Simulation summary

[r2SCAN meta-GGA] LuSi2 (P6/mmm): V/N = 17.9 Å³/atom [lab value: volume = 16.31 Å³/atom (diffraction)]
[r2SCAN+rVV10] PbCN2 (C2/m): heat of formation = 0.04 eV atom⁻¹
[Boltzmann transport with scattering in proportion to the density of states (r2SCAN's bands fitted to HSE06's, with spin-orbit coupling)] beta-BiI: Seebeck coefficient S at 600 K and zero doping for a scattering rate proportional to the density of states = -52 uV/K, n-type Seebeck coefficient S (n = 10²⁰ cm⁻³, T = 600 K, scattering rate ∝ DOS) = 3 uV/K, Seebeck coefficient at 600 K and a hole concentration of 10²⁰ cm⁻³ (scattering rate proportional to the DOS) = -19 uV/K
[PBEsol, quasi-harmonic to first order] Ca3Au3SnAs2 (P-62m): αL (directional mean, 300 K, PBEsol) = 20.0 10⁻⁶/K, mode-averaged Grüneisen parameter at 300 K calculated with the PBEsol functional = 2.36
[r2SCAN+U] BiCrF6 (R-3): ρ = 6.90 g cm⁻³, energy relative to the most stable decomposition products = 106 meV per atom
[r2SCAN meta-GGA] Ba3Ir4 (R-3m): calculated electronic band gap = 0.00 eV
[r2SCAN meta-GGA] YSn2 (Cmmm): V/N = 26.4 Å³/atom
[the Bethe-Salpeter equation (on r2SCAN's bands)] Rb3YF6 (Fm-3m): first bright exciton's total oscillator strength = 2.82 per nm³, singlet–triplet exchange splitting of the lowest exciton = 153.6 meV, oscillator strength f of the lowest-energy bright exciton, maximized over light polarization = 2.8 per nm³, Eb^BSE (lowest singlet exciton) = 1.567 eV, energy of the first bright exciton relative to the lowest singlet exciton = 126 meV, energy difference ΔE between the first non-dark singlet state and the lowest singlet state = 126 meV
[a learned potential, on a structure that the potential relaxed and DFT didn't] NaZnNi2O4 (R-3m): volume of the MLFF-optimized structure without DFT optimization = 9.57 Å³/atom, MLFF formation energy E_form of the MLFF-optimised structure without DFT re-optimisation = -1.394 eV atom⁻¹, MLIP energy above competing phases (MLIP-relaxed structure, no DFT relaxation) = 66 meV per atom
[r2SCAN meta-GGA] ZrNF (R-3m): ε∞ = 4.68
[Boltzmann transport at a constant relaxation time (r2SCAN's bands fitted to HSE06's, with spin-orbit coupling)] Rb2KAu3As2 (R-3m), temperature: 600, bands: hse06, doping: 20: n-type Seebeck coefficient S (CRTA, n = 10²⁰ cm⁻³, T = 600 K) = -142 uV/K, conductivity effective mass at an electron concentration of 10²⁰ cm⁻³ and 600 K = 0.42 m_e, Nv*K* for electrons (n = 10²⁰ cm⁻³, T = 600 K) = 1.7, peak thermoelectric power factor (PF) for electrons at 600 K with a constant relaxation time of 10 fs = 28.8 μW/(cm K²), maximum n-type power factor along the best axis at 600 K (τ = 10 fs) = 31.5 μW/(cm K²), thermoelectric power factor (PF) anisotropy ratio, best/worst axis, with electron doping optimized for the best axis (T = 600 K) = 1.8
[r2SCAN+rVV10] Pb2GeS4 (P21): ρ = 5.80 g cm⁻³, energy relative to the most stable decomposition products = 7 meV per atom, cohesive energy per atom = 3.80 eV atom⁻¹